First-principles data

[DFT-r2SCAN] AgMnO3 (R-3): largest atomic moment = 2.32 μB, magnetisation = 0.42 T, size of the spin polarisation at Fermi level = 100 %, lead of parallel spins over the best other order = 25 meV per magnetic atom
[DFT-r2SCAN] Na₂Fe₃O₆ (P1̄): largest atomic moment = 3.83 μB, magnetisation = 0.00 T, lead of parallel spins over the best other order = -90 meV per magnetic atom
[DFT-r2SCAN] Ca₃MnS₄ (Cmmm): largest atomic moment = 4.50 μB, magnetisation = 0.00 T, lead of parallel spins over the best other order = -2 meV per magnetic atom
[DFT-r2SCAN] Cs2NaFe3As4 (Ibam): largest atomic moment = 3.03 μB, magnetisation = 0.00 T, lead of parallel spins over the best other order = -346 meV per magnetic atom
[r²SCAN+U] CdCoO3 (P-1): largest atomic moment = 0.97 μB, magnetisation = 0.00 T
[DFT-r2SCAN] Sr2MnAlAsO3 (P4/nmm): largest atomic moment = 3.67 μB, magnetisation = 0.00 T
[DFT-PBE] FeVMoO7 (Cc): largest atomic moment = 3.42 μB, magnetisation = 0.00 T, lead of parallel spins over the best other order = -29 meV per magnetic atom [experimental value: FeVMoO7 (P-1): ordered moment = 4 μB (for Fe, at 4 K, by neutron diffraction)]
[DFT-r2SCAN] Fe₃Co₂RhSi₂ (P4̄m2): largest atomic moment = 3.02 μB, magnetisation = 1.39 T, size of the spin polarisation at Fermi level = 98 %, lead of parallel spins over the best other order = 249 meV per magnetic atom
[DFT-r2SCAN] Ni₂Pd₂Be (I4/mmm): largest atomic moment = 0.87 μB, magnetisation = 0.00 T, size of the spin polarisation at Fermi level = 0.0 %, lead of parallel spins over the best other order = -6 meV per magnetic atom
[r²SCAN+U] LiNiF₄ (I4₁md): largest atomic moment = 0.98 μB, magnetisation = 0.19 T, lead of parallel spins over the best other order = 4 meV per magnetic atom
[DFT-r2SCAN] CrSe (P4₂/mmc): largest atomic moment = 3.54 μB, magnetisation = 0.98 T, lead of parallel spins over the best other order = 5 meV per magnetic atom [experimental value: CrSe (P63/mmc): ordered moment = 2.9 μB (powder, for Cr, in the basal plane, neutron diffraction)]
[DFT-r2SCAN] Li₃Fe₆Ge₄ (P6/mmm): largest atomic moment = 2.40 μB, magnetisation = 0.00 T, size of the spin polarisation at Fermi level = 0.0 %, lead of parallel spins over the best other order = -97 meV per magnetic atom
[r²SCAN+U] tetragonal rutile VO₂: largest atomic moment = 0.85 μB, magnetisation = 0.40 T
[r²SCAN+U] RbFe4Nb3O12 (P1): largest atomic moment = 3.35 μB, magnetisation = 0.00 T, lead of parallel spins over the best other order = -53 meV per magnetic atom
[DFT-r2SCAN] K₃Fe₄(PO₄)₄ (P1) (remark: the magnetic order is undecided): largest atomic moment = 3.52 μB, magnetisation = 0.23 T, size of the spin polarisation at Fermi level = 34 %, lead of parallel spins over the best other order = -1 meV per magnetic atom
[r²SCAN+U] CoO (P4₂/mmc): largest atomic moment = 2.50 μB, magnetisation = 0.00 T, lead of parallel spins over the best other order = -71 meV per magnetic atom [experimental value: CoO (Fm-3m): ordered moment = 3.8 μB (for Co, bulk)]
[r²SCAN+U] Ni₂Co₂O₅ (C2/m): largest atomic moment = 2.76 μB, magnetisation = 0.00 T, lead of parallel spins over the best other order = -86 meV per magnetic atom
[r²SCAN+rVV10] RbCrO₂ (P6₃/mmc): largest atomic moment = 2.47 μB, magnetisation = 0.00 T, lead of parallel spins over the best other order = -2 meV per magnetic atom
[r²SCAN+rVV10] FeSeCl7 (P1): largest atomic moment = 3.74 μB, magnetisation = 0.00 T, lead of parallel spins over the best other order = -3 meV per magnetic atom
[DFT-PBE] Gd₆S₁₁ (P2): largest atomic moment = 6.89 μB, magnetisation = 0.00 T, lead of parallel spins over the best other order = -4 meV per magnetic atom
[DFT-r2SCAN] SrEu₂Cl₆ (I4/mmm) (remark: the magnetic order is undecided): largest atomic moment = 6.91 μB, magnetisation = 0.64 T, lead of parallel spins over the best other order = 0.0 meV per magnetic atom
[r²SCAN+U] NaVF₃ (R3c): largest atomic moment = 2.27 μB, magnetisation = 0.00 T, lead of parallel spins over the best other order = -4 meV per magnetic atom
[DFT-r2SCAN] V₄FeB₂P (I4/mcm): largest atomic moment = 2.11 μB, magnetisation = 0.00 T, size of the spin polarisation at Fermi level = 0.0 %, lead of parallel spins over the best other order = -41 meV per magnetic atom
[DFT-r2SCAN] GdFe4Zn2Al6 (Immm): largest atomic moment = 7.14 μB, magnetisation = 0.07 T, size of the spin polarisation at Fermi level = 32 %, lead of parallel spins over the best other order = -6.2 meV per magnetic atom
[DFT-r2SCAN] CaLu2UN4 (I4/mmm): largest atomic moment = 0.91 μB, magnetisation = 0.00 T, size of the spin polarisation at Fermi level = 0.0 %, lead of parallel spins over the best other order = -11 meV per magnetic atom
[r²SCAN+rVV10] Cs₂MnI₄ (P2₁/m): largest atomic moment = 4.39 μB, magnetisation = 0.00 T, lead of parallel spins over the best other order = -1 meV per magnetic atom
[DFT-r2SCAN] KVS₂ (I4̄2d): largest atomic moment = 1.71 μB, magnetisation = 0.22 T, size of the spin polarisation at Fermi level = 100 %, lead of parallel spins over the best other order = 31 meV per magnetic atom
[DFT-r2SCAN] FeAuI₄ (I4̄): largest atomic moment = 3.66 μB, magnetisation = 0.00 T, lead of parallel spins over the best other order = -33 meV per magnetic atom
[r²SCAN+U] Ca₄MnO₅ (I4/m): largest atomic moment = 4.33 μB, magnetisation = 0.00 T, lead of parallel spins over the best other order = -10 meV per magnetic atom
[DFT-r2SCAN] Ra₂N₂(CN₂) (C2/m) (remark: the magnetic order is undecided): largest atomic moment = 0.06 μB, magnetisation = 0.03 T, size of the spin polarisation at Fermi level = 20 %, lead of parallel spins over the best other order = 1 meV per magnetic atom
[r²SCAN+rVV10] HgFe2Se4 (I-4): largest atomic moment = 3.43 μB, magnetisation = 0.00 T, lead of parallel spins over the best other order = -483 meV per magnetic atom
[r²SCAN+U] LiV₂O₄ (P2/m): largest atomic moment = 1.40 μB, magnetisation = 0.54 T, size of the spin polarisation at Fermi level = 100 %, lead of parallel spins over the best other order = 21 meV per magnetic atom